Computed values

At the optB88-vdW level, PrRu4P12 (space group Im-3) shows an atomic volume of 15.8 A^3/atom. At the vdW-DF3-opt2 level, Cr2GeC MAX phase shows a cell length a of 2.931 Å and a lattice parameter c of 11.902 Å. As measured, it has a = 2.955, c = 12.107 Å (powder XRD). According to HSE06+D3, FeLa4Sb2Se10 (space group Pbcm, no. 57) (remark: D3 may have made this false) has a heat of formation of -1.59 eV atom⁻¹. According to PET-MAD (a learned potential that was trained on r²SCAN), at its own relaxed structure and not DFT's, Au3Hf (space group Pmmn, no. 59) has a heat of formation of -0.49 eV atom⁻¹. At the revTPSS level, Pb2O3 (space group P21/c) shows an atomic volume of 15.7 A^3/atom. In experiments on it, the volume is 15.28 Å³/atom (diffraction). At the r2SCAN level, BiNaCs2Cl6 (space group Fm-3m, no. 225) shows an atomic volume of 32.2 A^3/atom. In experiments on it, the volume is 31.87 Å³/atom (298 K, diffraction). At the vdW-DF2 level, C54-TiSi2 shows a cell length a of 4.913 Å, a length of lattice vector b of 8.512 Å and a lattice parameter c of 8.662 Å. In the lab, TiSi2 (Fddd) shows a = 4.8, b = 8.268, c = 8.552 Å (diffraction, on the paper's own axes). According to rev-vdW-DF2, wurtzite BeO has a rigidity modulus μ of the isotropic aggregate of 157 GPa, a tensile modulus (isotropic) of 379 GPa, a Poisson's ratio (polycrystalline average) of 0.205, an elastic stiffness c11 of 438 GPa, an elastic stiffness c12 of 119 GPa and an elastic stiffness c13 of 83.3 GPa. In the lab, it shows a shear modulus of 145 GPa (ceramic, Thermalox grade, sample density 2.84 g/cm3), a Young's modulus of 386 GPa (298 K), a Poisson's ratio of 0.26 (hexagonal, ceramic, 99.5% pure), a C11 of 460.6 GPa (wurtzite, 298 K, ultrasonic), a C12 of 126.5 GPa (wurtzite, 298 K, ultrasonic) and a C13 of 88 GPa (bromellite).